[r²SCAN] CeNiPt4 in P-6m2: atomic volume = 18 Å3/atom
[r²SCAN] SrHfF6 in Fm-3m: atomic volume = 22 Å3/atom; vs experiment: SrHfF6 (P21/c): volume = 15.94 Å³/atom (293 K, diffraction)
[HSE] La4O4Br3Cl in Amm2: atomic volume = 21 Å3/atom
[LAK] Sr2MgP2 in Cmc2_1: atomic volume = 27 Å3/atom
[r2SCAN+rVV10] RbTl3Te4 in I422: atomic volume = 34 Å3/atom
[r²SCAN] CsIrO4 in I4_1/amd: atomic volume = 21 Å3/atom
[r²SCAN] MgAg2Sn2 in P-3m1: atomic volume = 23 Å3/atom
[r2SCAN+rVV10] TiTa2MoP4 in Pmm2: atomic volume = 15 Å3/atom